formula	symmetry	theory	modulus of rigidity [GPa]	elastic modulus (E) [GPa]	observed
Ba₆BiPt₂Tl	Amm2	r2SCAN+rVV10	11	28	-
AgLaO₂	R3̄m	r2SCAN	23.1	64.3	-
PHF4	Cmcm	r2SCAN+rVV10	7	17	-
MgO₂V	P4/mmm	r2SCAN+U	120	293	-
Se₂Te₄Zr₃	C2/m	r2SCAN+D4	17	42	-
HfTa₂	P3̄m1	r2SCAN+D4	53	144	-
Hg₂MgTe₄Zn	I4̄2m	r2SCAN+rVV10	15	41	-
Ba₄PtTe	R3̄m	r2SCAN+rVV10	7	18	-
Sn2GeTe3	Cmc21	r2SCAN+rVV10	14	36	-
AgAlGaNaO₄	Pc	r2SCAN+rVV10	33	90	-
antimony telluride (Sb₂Te₃)	Pnma	r2SCAN+rVV10	9	23	Sb2Te3 (R-3m): shear modulus = 18 GPa (polycrystal, 300 K, resonant ultrasound), Young's modulus = 45 GPa (polycrystal, 300 K, resonant ultrasound)
LaMnOSb	P4/nmm	r2SCAN	37	92	-
CoHfTa	P4/mbm	r2SCAN	38	107	-
GaInP₂	P4̄m2	r2SCAN	43	109	-
As₂HgSn	I4̄2d	r2SCAN+rVV10	25	66	-
InMo3Re3Te8	R3	r2SCAN+rVV10	32	80	-
BaAg2GeTe4	I222	r2SCAN+rVV10	13	33	-
GaGeSe	P6₃mc	r2SCAN+D4	23	56	-
AsMgSb₃Sn₃	P4mm	r2SCAN	19	49	-
B₄CaHgO₁₀Sr₂	P1̄	r2SCAN	28	76	-
TlBaNbO4	P212121	r2SCAN	23	61	-
OTa₆	C2/m	r2SCAN	85	227	-
Mo₂N₃Ti₂	I4/mmm	r2SCAN	178	445	-
AgAs₆LiSi₃Sn₂	I222	r2SCAN+rVV10	28	67	-
IrY	Cmcm	r2SCAN	38	101	-
As₈Mg₃Zn₉	I2₁2₁2₁	r2SCAN+rVV10	31	80	-
AlF₆Mo	P2₁/c	r2SCAN+U+rVV10	38	86	-
AsGaInLiTe₂	Imm2	r2SCAN+rVV10	17	44	-
TlBF4	Pnma	r2SCAN+rVV10	6	18	-
AsO₁₃Pb₄Sn₂Ta	Pmn2₁	r2SCAN	77	195	-
V2MoRu	Fm-3m	r2SCAN	123	319	-
CuHo₂KO₄	P3̄m1	r2SCAN	43	114	-